β-silicon nitride, started as P63/m | r2SCAN meta-GGA | ε_s 7.7 [measured: static permittivity = 7.9 (β, ceramic, 298 K)]
3C-silver | PBE+SOC | volume per atom 18.0 Å^3/atom [measured: volume = 16.87 Å³/atom (diffraction)]
Pb₂LaNbO₆ in C2/m, monoclinic | DFT (PBE) | formation energy per atom -2.27 eV atom⁻¹
Mg3SiSe in P3m1 | r2SCAN meta-GGA | formation energy per atom -0.42 eV atom⁻¹
Ti2N2ClBr in Pmm2 | PBE+D2 (remark: doubtful: it includes the strain energy of another functional's geometry) | formation energy per atom -1.60 eV atom⁻¹
HfTa3C2N2 in P3m1, -2.4% uniaxial strain along [0001] | DFT (PBE) | volume per atom 11.6 Å^3/atom
wurtzite AlN in P63mc, at 10 GPa | PW91 | C33 386.8 GPa | C44 116.6 GPa [measured: AlN (hexagonal, P63mc) at ambient pressure: C33 = 395 GPa (single crystal, 298 K), C44 = 118 GPa (single crystal, 298 K)]
ordered Mg₁.₅Cd₀.₅CoTe₃ in Pm, monoclinic | DFT (PBE) | volumetric mass density 4.649 g/cm3 | ⟨d_NN⟩ 2.695 angstrom | lattice constant a 7.715 angstrom | cell length b 4.464 angstrom | c 11.09 angstrom | interaxial angle β in the conventional cell 90.10 degrees
MnPS₃ (manganese phosphorus trisulfide) in C2/m, monoclinic, +0.75% uniaxial strain along [010] | rev-vdW-DF2 | theoretical direct band gap 1.063 eV [measured: unstrained MnPS3 (monoclinic, C2/m): optical gap = 3.0 eV]
altaite (lead telluride), +1.2% uniaxial strain along [001] | PBE0 | theoretical band-gap energy 1.72 eV [measured: unstrained PbTe (rock salt, Fm-3m): band gap = 0.19 eV (4 K, earlier experiment)]
wurtzite cadmium telluride in P6₃mc, hexagonal | DFT (PBEsol) | incompressibility 41 GPa [measured: CdTe (F-43m): bulk modulus = 43.7 GPa]
K2AgAsI6 in Fm-3m, at 2 GPa | DFT (PBE) (remark: doubtful: the gap is so narrow that the bands may be crossed or inverted) | theoretical band-gap energy 0.11 eV